First-principles data

Within PBEsol, a (10-10) slab of Cr1 P1 Pd1 (about 11 Å thick) is found to have a lattice parameter a of 3.543 angstrom, a unit-cell parameter b of 6.308 angstrom, a mean nearest-neighbour distance of 2.382 angstrom and a height difference Δz between the highest and lowest atoms of 9.426 angstrom. F substituting for O in CaWO4 in I41/amd (1 in 24) was studied in HSE06, where its lattice parameter a equals 7.372 angstrom, its c-axis lattice parameter equals 6.733 angstrom, its avg. dopant–NN distance equals 2.009 angstrom and its atomic volume change ΔΩ/Ω0 equals 0.343 %. Within r2SCAN, Ga2 N4 Sc1 Y1 in P2/m, No. 10 is found to have a lattice parameter a of 5.367 angstrom, a unit-cell parameter b of 3.201 angstrom and a c-axis lattice parameter of 5.543 angstrom. Ge1 Mo1 O8 Y2 in I-4, No. 82 was studied in HSE06, where its lattice parameter a equals 5.084 angstrom and its c-axis lattice parameter equals 11.04 angstrom. Experiment gives ZnS2C2O6F6 (R-3) a = 4.979, c = 31.317 Å (synchrotron X-ray powder diffraction). ZnS2C2O6F6 in R-3 was studied in HSE06+D3, where its lattice parameter a equals 4.961 angstrom, its c-axis lattice parameter equals 31.02 angstrom, its calculated density equals 2.738 g/cm3, its mean nearest-neighbour distance equals 1.426 angstrom and its avg. interlayer spacing equals 10.34 angstrom. Within r2SCAN, SrZrCu10 in Pmmm is found to have a lattice parameter a of 4.012 angstrom, a unit-cell parameter b of 5.032 angstrom and a c-axis lattice parameter of 8.695 angstrom. As replacing Se (As_Se) (site 1 of 2) in a sheet of Re1 Se1 Te1 (1 in 12) was studied in r2SCAN, where its lattice parameter a equals 6.858 angstrom, its unit-cell parameter b equals 7.026 angstrom, its height difference Δz between the highest and lowest atoms equals 3.820 angstrom, its ⟨dNN⟩ (dopant site, 3-fold coordination) equals 2.500 angstrom and its change in the in-plane area per atom equals -0.268 %. Within r2SCAN, Ag substituting for Au in Sr3Pt7Au2 in C2/m (1 in 6) is found to have a lattice parameter a of 9.547 angstrom, a unit-cell parameter b of 5.512 angstrom, a c-axis lattice parameter of 9.554 angstrom, a ⟨dNN⟩ (dopant site, 6-fold coordination) of 2.800 angstrom and an atomic volume change ΔΩ/Ω0 of 0.008 %.